When Cu₂Se (space group R3̄m, #166) is calculated with PBEsol, the calculated VBM–CBM gap is 0.5 eV. Measurements on Cu2Se (phase not stated) find a band gap of 1.2 eV (298 K, direct).

When InAu (space group P3m1, #156) (ε_biax = -3% in the (0001) plane, all other strains zero) is calculated with PBE+D3, the calculated VBM–CBM gap is 0.0 eV. Experimentally, unstrained InAu (phase not stated) has a band gap of 0 eV (a metal, no gap).

When Ti₂HfSiO₈ (space group Pm, #6) (+3% axial strain along [010] at fixed cross-section) is calculated with PBE, the calculated VBM–CBM gap is 1.8 eV.

When Mn₂P₂O₇ (space group P2₁/c, #14) (ε_biax = +1.6% in the (001) plane, all other strains zero) is calculated with HSE06 (remark: not the ground state), the calculated VBM–CBM gap is 4.6 eV.

We ran HSE06@PBE on ordered Ge₀.₂₅Si₀.₇₅O₂ (space group P4̄, #81) (ε_biax = +0.5% in the (001) plane) and found that its calculated VBM–CBM gap is 7.2 eV.

We ran PW91 on HfMo3N4 (space group P-3m1) and found that its calculated VBM–CBM gap is 0.0 eV.

When AlCuAg₂ (space group Cm, #8) (Cm ordering, 100% unlike pairs) is calculated with PBEsol+D3, the calculated VBM–CBM gap is 0.0 eV.

We ran rSCAN on SiGe (space group Pmma) (-3% biaxial strain in the (010) plane) and found that its calculated VBM–CBM gap is 0.2 eV. Experiment gives Si0.5Ge0.5 (alloy, amorphous) an optical gap of 1.43 eV (film, hydrogenated a-Si,Ge:H, about 50 at.% Ge, magnetron sputtered, Tauc plot).

When YIn4N5 (space group C2/m) (on the lattice of YSc4N5) is calculated with LDA, the calculated VBM–CBM gap is 0.9 eV.

We ran LDA on ordered Ta₀.₅Nb₀.₅C (space group P4/mmm, #123) (lattice parameters set to TaNbN₂ values) and found that its calculated VBM–CBM gap is 0.0 eV.

When Mn2HgSeTe2 (space group P3m1) is calculated with PW91 (remark: not the ground state), the calculated VBM–CBM gap is 0.0 eV.

We ran r2SCAN on Ru₃Pt₂ (space group I4/mmm, #139) and found that its calculated VBM–CBM gap is 0.0 eV.

We ran HSE06@PBE on GeSiN₂O (space group Cm, #8) (ε_biax = +1% in the (001) plane) and found that its calculated VBM–CBM gap is 5.0 eV.

We ran WC on Nb₃CN₂ (space group Pmmn, #59) (ε_biax = -3% in the (001) plane, all other strains zero) and found that its calculated VBM–CBM gap is 0.0 eV.

When AlInCu₂O₄ (space group P3̄m1, #164) is calculated with WC, the calculated VBM–CBM gap is 0.7 eV.

When Sc2GaN3 (space group P-3m1) is calculated with GW (G₀W₀@LDA), the calculated VBM–CBM gap is 1.9 eV.

When quartz-type GeO₂ is calculated with rSCAN, the calculated VBM–CBM gap is 4.1 eV. In experiments on GeO2 (P3221), the band gap is 6.6 eV (hexagonal, quartz type).

We ran PBEsol on ordered Ta₁.₅Nb₀.₅C (space group P2/m, #10) and found that its calculated VBM–CBM gap is 0.0 eV.

When a free-standing 2D crystal of NbLuS₆ (in-plane uniaxial ε = +1.5%, ⊥ shortest lattice translation) is calculated with PBEsol, the calculated VBM–CBM gap is 0.0 eV.

When a sheet of Sb4Se3Te3 is calculated with HSE06@PBE, the calculated VBM–CBM gap is 0.6 eV.

We ran rVV10 on BaBrI (space group F4̄3m, #216) (at 8 GPa) and found that its calculated VBM–CBM gap is 3.6 eV. When BaBrI (Pnma) at ambient pressure is measured, the band gap is 5.58 eV (measured exciton peak).

We ran HSE06@PBE on GaB₂N₂P (space group P3m1, #156) (at 12 GPa) and found that its calculated VBM–CBM gap is 1.4 eV.

We ran HSE06@PBE on GeSi₂O₆ (space group C222, #21) (ε_biax = -3% in the (001) plane) and found that its calculated VBM–CBM gap is 6.5 eV.

When ordered Hf₀.₇₅Zr₀.₂₅C (space group P4/mmm, #123) is calculated with PBE, the calculated VBM–CBM gap is 0.0 eV.

When SnO₂ (space group P3₁21, #152) (ε_biax = +0.5% in the (101̄0) plane) is calculated with PBE0 (remark: doubtful: the k-points may have missed a band edge, or a crossing of bands), the calculated VBM–CBM gap is 4.2 eV. Experiment gives unstrained SnO2 (P42/mnm) a band gap of 3.5 eV (approximate).

When Al₂S₃ (space group R3̄c, #167) is calculated with GW (G₀W₀@PBE), the calculated VBM–CBM gap is 3.5 eV. In experiments on Al2S3 (α, P61), the band gap is 4.1 eV (300 K).

When ordered InTe₀.₅S₀.₅ (space group Fmmm, #69) (ε_biax = +2% in the (100) plane, all other strains zero) is calculated with r2SCAN, the calculated VBM–CBM gap is 0.3 eV.

When VMnO₄ (space group Cmmm, #65) (ε_biax = +2% in the (001) plane) is calculated with PBE, the calculated VBM–CBM gap is 0.0 eV.

We ran PBE0@PBE on smithsonite (ZnCO₃) (space group R3̄c, #167) (ε_biax = +1.6% in the (0001) plane, all other strains zero) and found that its calculated VBM–CBM gap is 6.6 eV.

When AlGaCu₂O₄ (space group P3̄m1, #164) is calculated with rSCAN, the calculated VBM–CBM gap is 1.7 eV. When CuAl0.5Ga0.5O2 (alloy, R-3m) is measured, the band gap is 2.84 eV (optical absorption).

When Hf₃SrBa₂O₉ (space group P4/mmm, #123) is calculated with HSE06, the calculated VBM–CBM gap is 5.2 eV.

We ran GW (G₀W₀@PBEsol) on BN (space group P6̄m2, #187) and found that its calculated VBM–CBM gap is 6.0 eV. In the lab, BN (P-6m2) shows an optical gap of 6.04 eV (deep-UV cryogenic micro-photoluminescence of the exciton).